Computed values

## Rh2 Y1 Zn3 (space group P6/mmm)
HSE06 hybrid DFT results
DOS within ~0.4 eV of EF: 0.398 states/eV per atom

## In4BiSb3O8 (space group R-3m)
HSE06 hybrid DFT results
remark: doubtful
DOS within ~0.4 eV of EF: 0.138 states/eV per atom

## Ta₄AlC₃ MAX phase, Pb atom occupying an Al lattice site (Pb_Al), 12.5% Pb doping
r2SCAN+SOC results
DOS within ~0.4 eV of EF: 0.317 states/eV per atom

## Bi1 O2 Y2 (space group I4/mmm), Cd atom occupying an Y lattice site (Cd_Y), 10% Cd doping
r2SCAN+SOC results
DOS within ~0.4 eV of EF: 0.152 states/eV per atom

## Cu2 Ge2 U1 (space group I4/mmm)
r2SCAN meta-GGA results
DOS within ~0.4 eV of EF: 0.539 states/eV per atom
spin polarisation in the vicinity of the Fermi level: 60.15 %
maximum local spin moment: 2.506 μ_B
experiment: ordered moment = 1.6 μB (ThCr2Si2 type, for U)

## MgTaIr2 (space group P4/mmm), neutral Mg-on-Ir antisite, 32-atom cell
LAK results
DOS within ~0.4 eV of EF: 0.496 states/eV per atom

## Mn1 Pt7 (space group I4/mmm), neutral Mn vacancy (V_Mn), 32-atom host supercell
HSE06 hybrid DFT results
DOS within ~0.4 eV of EF: 0.664 states/eV per atom
spin polarisation in the vicinity of the Fermi level: -18.98 %
maximum local spin moment: 4.502 μ_B

## Ti4InSbN2 (space group P-6m2), neutral N interstitial, 32-atom cell
r2SCAN+D3(BJ) results
DOS within ~0.4 eV of EF: 0.519 states/eV per atom

## Ag1 Pt6 Sn1 (space group P4/mmm), neutral Pt-on-Sn antisite defect (Pt_Sn), 32-atom host supercell
DFT (PBEsol) results
DOS within ~0.4 eV of EF: 0.906 states/eV per atom

## ordered Sr₀.₂₅Ca₀.₇₅Pd (space group P4/mmm), neutral Ca self-interstitial (Caᵢ), 32-atom host supercell
DFT (PBEsol) results
DOS within ~0.4 eV of EF: 0.356 states/eV per atom

## Ti5Al2N3 (space group R-3m)
DFT-LDA results
DOS within ~0.4 eV of EF: 0.461 states/eV per atom

## C2 Mg1 Zr3 (space group P6₃/mmc), neutral Mg-on-Zr antisite defect (Mg_Zr) (6-fold site), 36-atom host supercell
r2SCAN+D3(BJ)-ATM results
DOS within ~0.4 eV of EF: 0.548 states/eV per atom

## ordered Sn₀.₅Ge₀.₅InP₂ (space group Fmm2), neutral In-on-Sn antisite defect (In_Sn), 32-atom host supercell
DFT-LDA results
DOS within ~0.4 eV of EF: 0.181 states/eV per atom

## Ga2 Pt9 Y1 (space group P4/mmm), neutral Pt vacancy (V_Pt) (site 4 of 4), 24-atom host supercell
DFT (PBEsol) results
DOS within ~0.4 eV of EF: 0.565 states/eV per atom

## Ca1 Pt2 Si1 Zn1 (space group P4/nmm), neutral Ca vacancy (V_Ca), 30-atom host supercell
HSE06 hybrid DFT results
DOS within ~0.4 eV of EF: 0.365 states/eV per atom

## Ir1 Ta1 (space group Pmma), Mn atom occupying a Ta lattice site (Mn_Ta) (site 2 of 2), 1 of 12 replaced
DFT (PBEsol) results
DOS within ~0.4 eV of EF: 0.752 states/eV per atom
spin polarisation in the vicinity of the Fermi level: -3.62 %
total spin moment per cell: 1.443 μ_B
maximum local spin moment: 1.861 μ_B

## 2H-TaS2 (space group P63/mmc), Sn substituting for S, 1 in 16
optB86b-vdW results
remark: doubtful: the average over energy may be far from the value at the Fermi level itself, and can even change the other way
DOS within ~0.4 eV of EF: 0.501 states/eV per atom

## Mo1 Ta6 W5 (space group Immm), neutral Ta vacancy (V_Ta) (next to 1 Mo and 7 W), 24-atom host supercell
optB88-vdW results
DOS within ~0.4 eV of EF: 0.831 states/eV per atom

## Ru4 Sb12 Sr1 (space group Im-3), Bi atom occupying a Sb lattice site (Bi_Sb), 1 of 24 replaced
SCAN+rVV10 results
DOS within ~0.4 eV of EF: 0.624 states/eV per atom

## In2PSb (space group P-3m1)
r2SCAN meta-GGA results
DOS within ~0.4 eV of EF: 0.387 states/eV per atom

## As1 Ca1 Pt1 (space group I4₁md), Si atom occupying an As lattice site (Si_As) (site 1 of 3), 16.7% Si doping
r2SCAN meta-GGA results
DOS within ~0.4 eV of EF: 0.395 states/eV per atom

## O1 Si1 Zr3 (space group Cmcm), Pb atom occupying a Zr lattice site (Pb_Zr) (site 2 of 2), 8.33% Pb doping
DFT (PBEsol) results
DOS within ~0.4 eV of EF: 0.504 states/eV per atom

## LaPd2Al4Si (space group P4/nmm), neutral Si vacancy, 32-atom cell
HISS results
DOS within ~0.4 eV of EF: 0.293 states/eV per atom

## Ti10Al3Sb3 (space group P-62m)
v2-sregTM results
DOS within ~0.4 eV of EF: 0.848 states/eV per atom

## Al3 C4 Nb8 Ru1 (space group Imm2), neutral Nb vacancy (V_Nb) (site 2 of 4), 32-atom host supercell
rMS-RPBEl results
DOS within ~0.4 eV of EF: 0.406 states/eV per atom

## Er1 Ir2 Si2 (space group I4/mmm)
HSE06 hybrid DFT results
remark: doubtful
DOS within ~0.4 eV of EF: 0.229 states/eV per atom

## orthorhombic YNiO₃ perovskite
vdW-DF2 results
DOS within ~0.4 eV of EF: 0.255 states/eV per atom
spin polarisation in the vicinity of the Fermi level: 6.88 %
maximum local spin moment: 0.733 μ_B
experiment: YNiO3 (monoclinic distorted perovskite, insulating state, P21/c): ordered moment = 0.7 μB (powder, for Ni)

## Cl6 K2 Nb1 (space group P4/mnc), I atom occupying a Cl lattice site (I_Cl) (1-fold site), 1 of 24 replaced
r2SCAN meta-GGA results
DOS within ~0.4 eV of EF: 0.807 states/eV per atom

## As3 S4 Sc8 Se1 (space group R-3m)
HISS results
DOS within ~0.4 eV of EF: 0.317 states/eV per atom

## ordered In₀.₇₅Al₀.₂₅P (space group R-3m), neutral interstitial H atom (Hᵢ), 32-atom host supercell
DFT-LDA results
DOS within ~0.4 eV of EF: 0.355 states/eV per atom

## Cu1 Ir1 Sc2 (space group P4/mmm), neutral Sc-on-Ir antisite defect (Sc_Ir), 32-atom host supercell
HSEsol results
DOS within ~0.4 eV of EF: 0.478 states/eV per atom

## ordered IrAl₀.₅In₀.₅O₄ (space group P-1)
DFT (PBEsol) results
DOS within ~0.4 eV of EF: 0.494 states/eV per atom
enthalpy of mixing ΔH_mix from the P21/c end members IrInO₄ and IrAlO₄: 25.75 meV per atom